As measured, unstrained NbTe2 (C2/m) has a volume of 26.20 Å³/atom (diffraction). At the r2SCAN meta-GGA level, monoclinic NbTe$_2$ (+0.75% uniaxial deformation along [010]) shows an atomic volume of 28 Å3/atom.
According to GGA-PBEsol, BaGe$_6$ (No. 63) has a density of states N(E) averaged over approximately E$_F$ ± 0.4 eV of 0.295 states/eV per atom.
At the PET-OMat-S (machine-learned potential) level, Ti$_3$NbCN$_2$ (No. 44) (remark: without LO-TO splitting) shows a top zone-centre optical mode of 668 cm^-1.
In experiments on unstrained CdSe (P63mc), the hole mass is 0.6 m_e (density-of-states). In experiments on unstrained CdSe (hexagonal, P63mc), the band gap is 1.7 eV. At the HSE06 hybrid DFT level, wurtzite CdSe (No. 186) (+6.75% shear, axes [0001] and [11$\bar{2}$0]) shows a calculated minimum direct energy gap of 1.414 eV, a direction-averaged hole mass m$_h$ (harmonic mean) of 0.307 m_e, a strain-induced change in total energy of 5.769 meV atom⁻¹ and a τ of 0.942 GPa.
According to PBEsol+DMFT, CrIr$_3$ (No. 221) (+0.75% uniaxial deformation along [111]) has a maximum PM-phase persistent d-shell moment of 1.117 Bohr magnetons, a largest instantaneous d-electron local moment of 2.321 Bohr magnetons and a mass enhancement factor of 1.822.
At the HSE06 hybrid DFT level, ZnSiN$_2$ (No. 166) (same cell size and shape as ZnCN$_2$) shows a density of states N(E) averaged over approximately E$_F$ ± 0.2 eV of 0.074 states/eV per atom.
At the r2SCAN meta-GGA level, Sr3MoO6 (P21/c) (at 6 GPa) shows a maximum distance from O to its first-shell neighbors of 1.930 angstrom and a ΔV/V of -4.529 %.
At the SCAN level, Ti$_4$TaAl$_5$ (No. 123) shows a density of states N(E) averaged over approximately E$_F$ ± 0.2 eV of 0.704 states/eV per atom.
At the r2SCAN meta-GGA level, ordered Sc$_{0.75}$In$_{0.25}$N (No. 15) ((001)-plane biaxial strain: +1.5%) shows an atomic volume of 12 Å3/atom.
According to PET-OMat-S (machine-learned potential), Ba2SbGeAs (P21/m) has a Voigt–Reuss–Hill shear modulus of 11.15 GPa, an aggregate Young's modulus Y (VRH) of 29.13 GPa, a polycrystalline Poisson's ratio ν (Hill average) of 0.306, an isotropic aggregate V$_P$ of 2.793 km/s, a shear sound speed (polycrystalline) of 1.477 km/s and an elastic Debye temperature θ$_D$ of 149.8 K.
According to GGA-PBEsol, Bi$_3$O$_4$At (No. 123) has a lowest photon energy hν with α ≥ 10 μm⁻¹ of 2.426 eV, a reflectance at 589 nm of 29.31 %, a refractive index at 589 nm of 3.349, an extinction coefficient k at 589 nm of 0.192, a refractive index at 193 nm of 2.081 and an extinction coefficient k at 193 nm of 1.869.
According to HSE06 hybrid DFT, Al5PSb4 (R3m) (+1% biaxial strain in the (0001) plane) has a unit cell dimension a of 4.307 angstrom, a lattice parameter c of 52.06 angstrom, a mass density of 3.889 g/cc, a mean nearest-neighbor separation of 2.587 angstrom, a shortest Al nearest-neighbour distance of 2.375 angstrom and a maximum distance from Al to its first-shell neighbors of 2.667 angstrom.
According to r2SCAN meta-GGA, V$_4$GaGeC$_2$ (No. 187) has a density of states N(E) averaged over approximately E$_F$ ± 0.2 eV of 0.507 states/eV per atom.
At the HISS level, NbCo (No. 62) shows a density of states N(E) averaged over approximately E$_F$ ± 0.4 eV of 0.617 states/eV per atom and a ΔE relative to Pmma of 20.34 meV atom⁻¹.
Measurements on Ag2ZnSnS4 (pirquitasite, I-4) find a density of 4.822 g/cm³ (X-ray density, natural mineral). According to GGA-PBEsol, Ag$_2$ZnSnS$_4$ (No. 40) has a mass density of 4.906 g/cc, a mean nearest-neighbor separation of 2.383 angstrom, a unit cell dimension a of 8.019 angstrom, a cell parameter along the b axis of 8.083 angstrom and a lattice parameter c of 11.03 angstrom.
At the SevenNet-l3i5 (machine-learned potential) level, SrMnWO$_6$ (No. 149) shows a softest optical mode frequency at q = 0 (negative if unstable) of 103.9 cm^-1.
At the HSE06 hybrid DFT level, BaLa$_2$Ir (No. 166) ((0001)-plane biaxial strain: +0.5%) shows an atomic volume of 42 Å3/atom.
At the LAK level, Cu$_2$ZnSiTe$_4$ (No. 1) (remark: doubtful: it includes the strain energy of another functional's geometry) shows a ΔE relative to the I$\bar{4}$2m configuration of 5.022 meV atom⁻¹.
At the SG4 level, Cs$_2$AuBi (No. 63) shows a formation enthalpy of -0.4 eV/atom.
At the r2SCAN meta-GGA level, W$_2$Co$_3$PtNi$_2$ (No. 25) shows a bulk modulus K of 289 GPa.
According to r2SCAN meta-GGA, a free-standing 2D crystal of WReSeS$_3$ (uniaxial strain of -2% parallel to the shortest primitive vector) has an in-plane transverse strain of 0.478 %.
At the HSE06+D3(BJ) level, V$_2$Pt$_3$S$_4$Se$_6$ (No. 156) (+1.5% biaxial strain in (0001), no Poisson relaxation) shows a magnetization M of 0.1 μB per atom.
At the DFT-LDA level, chalcopyrite CuGaTe$_2$ (No. 122) (+3% axial strain along [100] at fixed cross-section) (remark: doubtful: the gap is so narrow that the bands may be inverted) shows an electron effective mass of 0.03 m_e.
According to PET-OMat-S (machine-learned potential), Zr$_8$Ir$_5$RhMn$_2$ (No. 8) has an atomic volume of 19 Å3/atom.
According to GGA-PBEsol, NaFeF$_6$ (No. 148) has a maximum local spin moment of 2.299 Bohr magnetons.
At the HSE06+D3(BJ) level, SbOCl$_3$ (No. 12) shows a calculated band gap of 2.8 eV.
According to WC, ordered Ge$_{0.8}$Si$_{0.2}$C (No. 8) (+1.5% axial strain along [010] at fixed cross-section) has a calculated band gap of 0.0 eV.
When unstrained CdSnP2 (chalcopyrite, I-42d) is measured, a = 5.9, c = 11.518 Å (298 K) and the density is 4.86 g/cm³ (from lattice constants). According to HSE06 hybrid DFT, chalcopyrite CdSnP2 (I-42d) (-1% biaxial strain in the (100) plane) has a lattice parameter c of 11.47 angstrom, a mass density of 4.821 g/cc, a mean nearest-neighbor separation of 2.525 angstrom, a shortest P nearest-neighbour distance of 2.507 angstrom, a maximum distance from P to its first-shell neighbors of 2.575 angstrom and an ε$_⊥$ (normal to the (100) plane) of 1.079 %.
According to optB88-vdW, PtPd$_2$In (No. 123) has a density of states N(E) averaged over approximately E$_F$ ± 0.2 eV of 0.803 states/eV per atom, a Fermi-surface average of v$_F$ of 3.657 10⁵ m/s, a Voigt–Reuss–Hill shear modulus of 42.51 GPa, an aggregate Young's modulus Y (VRH) of 116.8 GPa, an elastic stiffness constant C$_{11}$ of 187.0 GPa and an elastic stiffness constant C$_{12}$ of 138.8 GPa.
According to GGA-PBEsol, YHfNO2 (I212121) (at 5 GPa) has a calculated band gap of 2.4 eV.
At the GGA-PBEsol level, Hf$_2$Mn$_4$Al$_3$ (No. 164) shows a magnetization M of 0.3 μB per atom.
At the GGA-PBEsol level, Ag$_2$CdGeS$_3$Se (No. 8) shows a bulk modulus K of 62 GPa.